First-principles data

Within HSE12, cubic Sc$_{4}$Rh$_{4}$TeS$_{3}$ (space group P$\bar{4}$3m) is found to have a calculated band gap of 0.57 eV.
Ra3SrS4 (space group Cmmm) was studied in DFT (PBEsol), where its bulk modulus equals 45 GPa.
Within DFT (PBEsol), orthorhombic intermetallic ZnZr$_{3}$ (space group Pmmn) (in the unit cell of MgZr$_{3}$) is found to have a calculated band gap of 0.00 eV.
Within DD-r²SCANH, hexagonal Gd$_{2}$O$_{3}$ (+1.12% shear, axes [1$\bar{1}$00] and [0001]) is found to have a magnetic moment of 2.80 μB/atom.
Within rSCAN, monoclinic In$_{3}$BP$_{2}$Sb$_{2}$ (space group Cm) (remark: doubtful: it includes the strain energy of another functional's geometry) is found to have a formation energy of 0.04 eV/atom.
orthorhombic nickel silicide (NiSi) (space group Pmmn) (+3% shear, axes [010] and [100]) was studied in HSE06 hybrid DFT (remark: without LO-TO splitting), where its highest zone-center phonon equals 420 cm-1. When NiSi (Pnma) is measured, the highest zone-centre phonon is 398 cm⁻¹ (film, Raman scattering at room temperature).
Ca2Pd2CoNiP4 (space group C222) was studied in HSE06 hybrid DFT, where its magnetic moment equals 0.17 μB/atom.
Within PBEsol on HSE06 bands with spin–orbit coupling, tetragonal rubidium lithium zinc selenide (RbLiZnSe$_{2}$) (space group I$\bar{4}$m2) (remark: doubtful) is found to have an electron mobility at 300 K (mean over directions) of 136.7 cm²/(V s), an electron mobility at 300 K (in the basal plane) of 145.9 cm²/(V s) and an electron mobility at 300 K (along c) of 118.2 cm²/(V s).